{"formula": "AlB5N6", "sg": "P-62m", "case": "+1.5% uniaxial strain along [1-100]", "xc": "LDA", "calculated bandgap [eV]": 3.67}
{"formula": "indium monosulfide", "sg": "P63/mmc", "case": "using the InSe cell parameters", "experimental value": "unstrained InS (Pnnm): band gap 1.9 eV (single crystal, 300 K, optical measurements)", "xc": "LDA", "calculated bandgap [eV]": 0.36}
{"formula": "sulfur", "sg": "P3121", "experimental value": "S (Fddd): band gap 2.6 eV (300 K)", "xc": "LDA", "remark": "doubtful: it relaxed to a cell whose proportions differ from the given one's by over 8%", "calculated bandgap [eV]": 1.28}
{"formula": "copper gallium sulfide", "sg": "Pmn21", "experimental value": "CuGaS2 (chalcopyrite, I-42d): band gap 2.43 eV (300 K)", "xc": "RPBE+D3", "calculated bandgap [eV]": 0.00}
{"formula": "silicon-II", "case": "+4.5% strain along [110], no Poisson relaxation", "experimental value": "unstrained Si (diamond structure, Fd-3m): band gap 1.11 eV", "xc": "PBEsol", "calculated bandgap [eV]": 0.00}
{"formula": "ZrTa2Mo", "sg": "P2/m", "case": "at 10 GPa", "xc": "LAK", "calculated bandgap [eV]": 0.00}
{"formula": "PbCl2-type calcium fluoride", "experimental value": "CaF2 (Fm-3m): band gap 12.0 eV (298 K)", "xc": "HSE06@PBE", "calculated bandgap [eV]": 9.62}
{"formula": "cubic SrTiO3", "sg": "Pm-3m", "case": "-2.4% uniaxial strain along [111]", "experimental value": "unstrained SrTiO3 (Pm-3m): band gap 3.2 eV (298 K)", "xc": "GW (G0W0 from PBEsol)", "calculated bandgap [eV]": 3.35}